Ta3NiSi4 (space group Pm), As(Si) defect (next to 2 Ni, 3 Si and 4 Ta), 6.25% As-doped | GGA-PBEsol | unit-cell parameter a 4.901 angstrom | unit-cell parameter b 3.788 angstrom | cell length c 6.353 angstrom | avg. dopant–NN distance (9 neighbors) 2.589 angstrom | ΔV_atom/V_atom 0.707 %
titanium diantimonide (space group I4/mcm), Sn(Sb) defect, sublattice concentration 1/16 | PET-OMat-S (machine-learned potential) | ΔE_sub 0.16 eV
NbGaC2(11-20) slab (space group P-3m1), t_film = 5.3 Å | GGA-PBEsol | workfunction 4.58 eV
LiTlGe(10-10) slab (space group P63mc), t_film = 3.9 Å | GGA-PBE | D(E) averaged from about 0.2 eV below to about 0.2 eV above EF 0.540 states/eV per atom
ordered Sn0.2Si0.8C (space group P3m1), P(C) defect (site 3 of 5), sublattice concentration 1/15 | PBE+D3 (remark: doubtful) | total magnetic moment per cell 0.000 μB | maximum site-projected spin moment 0.000 μB
chalcopyrite silver gallium sulfide, Ag(i) (q = 0) defect, supercell size: 32 atoms | PBEsol+D3(BJ) | calculated width of the largest electronic gap close to EF 0.871 eV | calculated energy separation between the highest filled and lowest empty states 0.000 eV [experimental value: undoped AgGaS2 (I-42d): band gap 2.7 eV (77 K, photoluminescence excitation)]
Ti2NbN3 (space group I4/mmm), (110) surface, 4.3 Å film | GGA-PBEsol | workfunction 2.91 eV
Ga2SbBi (space group R3m), Te(Bi) defect, 25% Te-doped | PW91 | D(E) averaged from about 0.4 eV below to about 0.4 eV above EF 0.173 states/eV per atom
zinc-blende ZnS (space group F-43m) | DFT-LDA | maximum phonon frequency at Γ (simulation cell) 334.8 cm-1
ordered Sn0.5Si0.125Ge0.375 (space group P3m1) | r2SCAN meta-GGA | calculated energy separation between the highest filled and lowest empty states 0.000 eV
Tl3Cl2I (space group P-6m2), V(I) (q = 0) defect, supercell size: 24 atoms | GGA-PBE (remark: doubtful) | total magnetic moment per cell 0.111 μB | maximum site-projected spin moment 0.004 μB
NiAs-type chromium antimonide(10-10) slab (space group P63/mmc), t_film = 6.7 Å | AM05 | net magnetization 1.42 μ_B/atom
TiMo2Si6 (space group C222), (001) surface, 19.4 Å film | GGA-PBE | workfunction 4.18 eV
ordered Ga0.5Al0.5As (space group P1) | r2SCAN meta-GGA | calculated width of the largest electronic gap close to EF 1.610 eV | calculated energy separation between the highest filled and lowest empty states 1.610 eV
gallium arsenide(11-20) slab (space group P63/mmc), t_film = 7.5 Å | GGA-PBE | surface energy γ 0.20 J/m^2 [experimental value: GaAs (zinc-blende, F-43m): surface energy 0.86 J/m² ((110) face)]
Pt3PdSi4 (space group Pm), Au substituting for Pd, 1 in 4 | GGA-PBE | unit-cell parameter a 5.668 angstrom | unit-cell parameter b 3.627 angstrom | cell length c 6.010 angstrom | avg. dopant–NN distance (10 neighbors) 2.744 angstrom | ΔV_atom/V_atom 0.924 %